| Compound | Symmetry | System | Functional | Remark | Volume [Å³ per atom] | experiment |
|---|---|---|---|---|---|---|
| SiBr4 | C2/c | - | rev-vdW-DF2 | - | 33.1 | SiBr4 (P21/c): volume 33.91 Å³/atom (147 K, diffraction) |
| Cu2BiSbS2F4 | Amm2, No. 38 | - | PBEsol | - | 17.1 | - |
| ScRhIn5 | P4/mmm, No. 123 | -0.5% uniaxial strain along [100] | r2SCAN | - | 21.8 | - |
| alpha-WB | - | +1.5% uniaxial strain along [100] | CHGNet 0.3.0 (machine-learned potential) | - | 10.6 | unstrained WB (I41/amd): volume 10.27 Å³/atom (diffraction) |
| Sc2Cr2CSi2 | C2/m, No. 12 | +2% uniaxial strain along [001] | SevenNet-l3i5 (machine-learned potential) | doubtful: it relaxed to a cell whose proportions differ from the given one's by over 8% | 14.1 | - |
| ordered Nb2WSi1.5Ge0.5 | Immm, No. 71 | - | PBEsol | - | 15.3 | - |
| Ta2SnO6 | C2/m | -2.4% biaxial strain in the (001) plane | PBEsol | - | 14.0 | unstrained Ta2SnO6 (Cc): volume 12.85 Å³/atom (diffraction) |
| Cu3Co4Ni5 | Pmm2, No. 25 | at 15 GPa | PBEsol | - | 10.0 | - |
| Fe3Co2Ni | C2/m | at 9 GPa | PBEsol | - | 10.3 | - |
| Li2CdSiSe3Te | Cm, No. 8 | at 0.5 GPa | HSE06 | - | 25.1 | - |
| BaIrPb | P4/nmm, No. 129 | - | optB86b-vdW | - | 28.7 | - |
| PbVO3 | P21/m, No. 11 | - | BEEF-vdW | - | 16.4 | PbVO3 (P4mm): volume 13.45 Å³/atom (90 K, diffraction) |
| ordered In0.5Ga0.5As | Pmm2, No. 25 | - | r2SCAN | - | 21.1 | - |
| Hf2PtS6 | R-3, No. 148 | at 2 GPa | rev-vdW-DF2 | - | 20.0 | - |
| MnFeGe2 | P4/mmm, No. 123 | -1.5% biaxial strain in the (100) plane | r2SCAN | doubtful: this method may have relaxed the cell to another structure than the given one | 14.8 | - |
| In3P2As | I-4m2, No. 119 | - | AM05 | - | 26.4 | - |